DFT results

| Crystal | Space group | Case | Functional | Remark | Result | lab value |
|---|---|---|---|---|---|---|
| Ba3Cu4P4 | P-3m1, #164 | - | DFT-HSE06 | - | average DOS within approximately ±0.4 eV of the Fermi level 0.328 states/eV per atom | - |
| (100)-oriented YAu2Ga2 surface | I4/mmm, #139 | 4.0 Å thin film | PET-MAD-S 1.6 (machine-learned potential) | - | surface energy σ 1.16 J m⁻² | - |
| SrIn5 | P6/mmm, #191 | - | DFT-r2SCAN | - | unit-cell parameter a 5.206 angstrom; lattice constant c 7.092 angstrom | - |
| Y3Ag3SnSe8 | R-3m | Pb substituting for Ag, 1 in 6 | DFT-r2SCAN | - | unit-cell parameter a 8.221 angstrom; lattice constant c 20.03 angstrom; mean dopant-site bond length (CN = 6) 3.013 angstrom; relative variation of the volume per atom 2.276 % | - |
| CuIrRu8Ni6 | C2/m, #12 | - | DFT-PBEsol | - | formation energy from the elements 0.16 eV/atom | - |
| (110)-oriented La2Rh2Ga surface | Cmce, #64 | 7.6 Å thin film | DFT-r2SCAN | - | surface energy σ 1.13 J m⁻² | - |
| (010)-oriented Rb3LuF6 surface | C2/m, #12 | 9.9 Å thin film | DFT-r2SCAN | - | EA 1.47 eV | - |
| beta-TaNO | P21/c, #14 | - | DFT-PBEsol | - | volume 10.6 Å³/atom | volume 10.76 Å³/atom (diffraction) |
| (001)-oriented YRu4P2 surface | P42/mnm, #136 | 9.4 Å thin film | DFT (LDA) | doubtful: it includes the strain energy of another functional's geometry | surface energy σ 2.67 J m⁻² | - |
| HfTi4C2N3 | C2/m | (001) surface, 19.3 Å film | DFT-r2SCAN | - | average DOS within approximately ±0.2 eV of the Fermi level 0.316 states/eV per atom | - |
| (10-10)-oriented FeNi2 surface | P-62m, #189 | 17.6 Å thin film | DFT-PBEsol | - | work function φ 4.92 eV | - |
| CaGeO3 | R-3 | neutral Ge vacancy, 40-atom cell, from the pure elements | LAK | doubtful: it includes the strain energy of another functional's geometry | formation enthalpy 11.25 eV | - |
| Hf4ZrCo5 | P4/mmm | (110) surface, 8.8 Å film | r2SCAN+rVV10 | - | magnetic moment per atom 0.26 μB per atom | - |
| RhTeCl | - | 2D slab | HISS | - | calculated maximum gap around the Fermi energy 2.766 eV; calculated E_LUMO − E_HOMO 2.766 eV | - |
| MgGaSnN3 | Cc, #9 | neutral tin vacancy (V_Sn), simulation box of 36 atoms | DFT-HSE06 | doubtful | calculated maximum gap around the Fermi energy 1.085 eV | - |
| ScPdNi4 | F-43m | neutral Pd-on-Ni antisite, 24-atom cell | DFT (LDA) | - | average DOS within approximately ±0.4 eV of the Fermi level 1.255 states/eV per atom | - |